First-principles data

compound & space group & system & method & remark & result & experiment \\
\hline
TiLiRbF6 & P312, #149 & - & SCAN+rVV10 & - & mean atomic volume 15.4 Å³/atom & - \\
MnAu4 & C2/m & - & BEEF-vdW & not the ground state & density of states within about 0.4 eV of the Fermi energy 0.380 states/eV per atom; largest on-site spin moment 4.135 Bohr magnetons & MnAu4 (I4/m): ordered moment 4.15 μB (for Mn, ordered alloy) \\
zinc-blende magnesium telluride & - & - & r²SCAN & - & mean atomic volume 33.7 Å³/atom & MgTe (P63mc): volume 32.42 Å³/atom (diffraction) \\
dinickel germanide & P6_3/mmc, #194 & +0.5% (11-20) biaxial strain & HISS & - & mean atomic volume 11.3 Å³/atom & - \\
NbTa3C2N2 & Pmm2, #25 & - & PET-OMat-S (machine-learned potential) & - & mean atomic volume 11.3 Å³/atom & - \\
As5P3 & P3m1, #156 & uniaxial strain ε = +1% along [11-20] & vdW-DF-cx & - & density of states within about 0.2 eV of the Fermi energy 0.163 states/eV per atom; E(ε) − E(0) 0.739 meV atom⁻¹; uniaxial tensile stress (negative in compression) 1.043 GPa & - \\
Zn2Rh3Sr & P6/mmm, #191 & - & r²SCAN & - & a 5.501 angstrom; cell parameter along the c axis 3.979 angstrom; ρ_calc 8.394 g/cc; average nearest-neighbor distance ⟨dNN⟩ 2.651 angstrom & - \\
NaInSe2 & P-6m2 & - & WC & - & E_form -0.59 eV atom⁻¹ & - \\
In6Sr4O12Te & I-43m, #217 & - & PBEsol & - & softest optical mode frequency at q = 0 (negative if unstable) 28.66 cm^-1; signed birefringence (nε − nω) 0.000 & - \\
Na2TlPO4 & I-42m & - & r²SCAN & without LO-TO splitting & highest-frequency Γ mode without LO–TO splitting 979 cm^-1 & - \\
Al3GaTlAs5 & Imm2, #44 & - & PBEsol & - & bulk modulus 66 GPa & - \\
Nb2VC3 & P-3m1 & - & r²SCAN & - & bulk resistivity × MFP, c direction 8.870 10⁻¹⁶ Ω m² & - \\
SnPt2HfCa & I-4m2, #119 & - & PET-OMat-S (machine-learned potential) & - & single-crystal elastic constant C44 20.53 GPa; Hill-averaged Poisson ratio 0.397; aggregate compressional wave velocity VP 3.513 km/s; S-wave velocity of the polycrystalline material 1.451 km/s; elastic-constant Debye temperature TD 173.5 K & - \\
ZnCuAg2 & P4mm, #99 & - & PBEsol & without LO-TO splitting & highest-frequency Γ mode without LO–TO splitting 202 cm^-1 & - \\
Ga2MoVHf2 & P-4m2, #115 & - & r2SCAN+D3(BJ) & - & density of states within about 0.4 eV of the Fermi energy 0.614 states/eV per atom; mixing enthalpy with respect to P4/nmm HfVGa and P4/nmm HfMoGa -29.38 meV atom⁻¹ & - \\
Mn3CrMo2 & R-3m, #166 & - & HSE06 & - & density of states within about 0.2 eV of the Fermi energy 0.905 states/eV per atom; single-crystal elastic constant C11 409.0 GPa; single-crystal elastic constant C12 239.9 GPa; single-crystal elastic constant C13 266.0 GPa; single-crystal elastic constant C33 442.8 GPa; single-crystal elastic constant C44 62.04 GPa & - \\
Ti2Ba3Se6 & I4/mmm, #139 & - & PBEsol & - & single-crystal elastic constant C44 14.66 GPa; Hill-averaged Poisson ratio 0.301; aggregate compressional wave velocity VP 3.830 km/s; S-wave velocity of the polycrystalline material 2.042 km/s; elastic-constant Debye temperature TD 223.8 K & - \\
ReO3-type HfCaF6 & - & - & HSE06 & - & mean atomic volume 19.4 Å³/atom & - \\
Sb2GeS & I-42d & - & r²SCAN & - & softest optical mode frequency at q = 0 (negative if unstable) -158.3 cm^-1 & - \\
cubic KTO & - & - & r2SCAN+D3(BJ)-ATM & doubtful & softest optical mode frequency at q = 0 (negative if unstable) 38.74 cm^-1 & - \\
HfThBr8 & I-4m2 & - & PBEsol & - & average electron effective mass 1.34 mₑ & - \\
platinum monogermanide & C2/m, #12 & at 2 GPa & PBEsol & - & mean atomic volume 17.6 Å³/atom & PtGe (Pnma) at ambient pressure: volume 16.14 Å³/atom (diffraction) \\
CrTi2 & Cmcm, #63 & - & PET-MAD-S 1.6 (machine-learned potential) & without LO-TO splitting & highest-frequency Γ mode without LO–TO splitting 272 cm^-1 & - \\
Cs3AgTe & P63/m & -1.5% uniaxial strain along [0001], other dimensions held & LDA & - & E(ε) − E(0) 1.192 meV atom⁻¹; uniaxial tensile stress (negative in compression) -0.601 GPa & - \\
InPt2MgBa & I-4m2, #119 & - & PBEsol & - & in-plane ρλ product 14.26 10⁻¹⁶ Ω m²; bulk resistivity × MFP, c direction 16.99 10⁻¹⁶ Ω m²; Hill-averaged Poisson ratio 0.364; aggregate compressional wave velocity VP 3.406 km/s; S-wave velocity of the polycrystalline material 1.576 km/s; elastic-constant Debye temperature TD 186.3 K & - \\
NbLaSr2O6 & R-3, #148 & - & AM05 & - & mean atomic volume 15.2 Å³/atom & - \\
Ga2Ag3 & P-3m1, #164 & - & MS-B86bl & - & density of states within about 0.2 eV of the Fermi energy 0.253 states/eV per atom & - \\
Ca5SrSe6 & C2/m, #12 & - & r²SCAN & doubtful & average electron effective mass 0.40 mₑ & - \\
BiLaO2S & I4mm, #107 & - & WC & - & calculated minimum direct band gap 1.827 eV & - \\
Cu3Ir2Pt & P-6m2, #187 & +1.5% (0001) biaxial strain & HSE03 & - & calculated Eg 0.00 eV & - \\
Ag2Au2ZrScMg2 & P-4m2, #115 & - & vdW-DF3-opt2 & - & calculated Eg 0.00 eV & - \\
CdYNS & R-3m, #166 & - & HSE06+D3(BJ) & - & calculated minimum direct band gap 1.471 eV; hole effective mass (harmonic mean over directions) 1.377 mₑ & - \\